First-principles data

We ran DD-r2SCANH on tetragonal AgGaS2 (-4.5% biaxial strain in the (001) plane) and found that its calculated VBM–CBM gap is 2.59 eV. Experimentally, unstrained AgGaS2 (chalcopyrite, I-42d) has a band gap of 2.7 eV (298 K).
We ran DFT (r2SCAN) on GeSb2S2Te2 (R3m) (+1.2% shear strain between [11-20] and [0001]) (remark: doubtful: the gap is so narrow that the bands may be crossed or inverted) and found that its calculated VBM–CBM gap is 0.03 eV.
We ran GW (G0W0@HSE06) on MgTi2O5 (Pmmn) and found that its calculated VBM–CBM gap is 5.93 eV. Experiment gives MgTi2O5 (pseudobrookite, Cmcm) a band gap of 3.4 eV.
When β-Ga2O3 is calculated with hybrid DFT (HSE06), the calculated VBM–CBM gap is 4.11 eV. As measured, it has a band gap of 4.6 eV (beta, monoclinic, powder, 300 K, diffuse reflectance).
When BaCa2O3 (Immm) is calculated with hybrid DFT (HSE06), the calculated VBM–CBM gap is 4.16 eV.
We ran HSE06+D3(BJ) on WNbS3Te (P3m1) and found that its calculated VBM–CBM gap is 0.00 eV.
We ran evGW@r2SCAN on InNbO4 (F-43m) and found that its calculated VBM–CBM gap is 7.68 eV.
We ran DFT (r2SCAN) on WTa3C4 (Amm2) and found that its calculated VBM–CBM gap is 0.00 eV.
We ran r2SCAN+D3(BJ) on CdInPS (R3m) (-1.2% uniaxial strain along [0001]) and found that its calculated VBM–CBM gap is 1.20 eV.
When LaSeF (P63mc) is calculated with DFT (r2SCAN), the calculated VBM–CBM gap is 2.93 eV. When LaSeF (P4/nmm) is measured, the band gap is 2.3 eV (powder, diffuse reflectance).
We ran hybrid DFT (HSE06) on ilmenite-type MgTiO3 and found that its calculated VBM–CBM gap is 5.34 eV. Experiment gives it a band gap of 3.7 eV (298 K).
We ran DFT (r2SCAN) on SrAl2O4 (C2) (+1.5% biaxial strain in the (010) plane) and found that its calculated VBM–CBM gap is 4.75 eV. Experiment gives unstrained SrAl2O4 (P21) an optical gap of 6.5 eV (onset of fundamental absorption in VUV spectra).